According to SevenNet-0 (machine-learned potential), rhombohedral Ca1 S2 Sn1 (space group R-3m) has a frequency of the lowest Γ-point optical mode (negative values denote imaginary frequencies) of -58.88 cm^-1.

According to AM05, orthorhombic Al2 In1 N4 Y1 (space group Pmmm) (remark: doubtful) has a harmonic mean of the directional hole effective masses of 0.565 m0.

According to PET-MAD-S 1.6 (machine-learned potential), rhombohedral Ag1 In1 Te2 (space group R3m) (remark: without LO-TO splitting) has a highest phonon wavenumber at q = 0 (without LO–TO splitting) of 185 cm^-1. Measurements on Ag1 In1 Te2 (I-42d) find a highest zone-centre phonon of 168 cm⁻¹ (far-infrared reflectivity).

According to DFT-r2SCAN, LaLuO3 (space group C2/m) (+1% uniaxial strain along [100]) has a theoretical energy band gap of 4.25 eV. Measurements on unstrained LaLuO3 (perovskite, Pnma) find an optical gap of 5.6 eV.

At the SevenNet-l3i5 (machine-learned potential) level, rock-salt ZnO (space group Fm-3m) (-1% biaxial strain in the (111) plane) shows a mean atomic volume of 10.1 A^3/atom. As measured, unstrained ZnO (P63mc) has a volume of 11.80 Å³/atom (diffraction).

At the DFT-r2SCAN level, tetragonal ordered AlP0.6As0.4 (space group I-4m2) (remark: doubtful: the differences between the cells may be largely numerical noise or rounding) shows a mean electronic dielectric constant ε∞ of 7.671.

At the SevenNet-l3i5+D3(BJ) (machine-learned potential) level, orthorhombic Ba1 O7 Pb2 Zr1 (space group Imma) (remark: without LO-TO splitting) shows a highest phonon wavenumber at q = 0 (without LO–TO splitting) of 701 cm^-1.

According to GFN1-xTB (tight binding), hexagonal C7 Sn1 (space group P-6m2) (remark: doubtful: it relaxed to a cell whose proportions differ from the given one's by over 8%) has a mean atomic volume of 11.0 A^3/atom.

At the DFT-r2SCAN level, hexagonal VB2 (-3% (0001) biaxial strain, out-of-plane dimension fixed) (remark: without LO-TO splitting) shows a highest phonon wavenumber at q = 0 (without LO–TO splitting) of 1055 cm^-1.

At the DFT-r2SCAN level, tetragonal H1 V2 (space group I4_1/amd) (-3% (001) biaxial strain, out-of-plane dimension fixed) (remark: doubtful) shows an energy difference ΔE with respect to the unstrained lattice of 27.26 meV per atom.

According to PET-MAD-S 1.6 (machine-learned potential), rock-salt TiN (space group Fm-3m) (+3% biaxial strain in the (001) plane) (remark: without LO-TO splitting) has a highest phonon wavenumber at q = 0 (without LO–TO splitting) of 558 cm^-1.

At the r2SCAN+rVV10 level, tetragonal C3 Ge2 Si5 (space group I-4m2) (+3% (001) biaxial strain) shows an electronic DOS in a window of about ±0.2 eV centered on the Fermi energy of 0.066 states/eV per atom.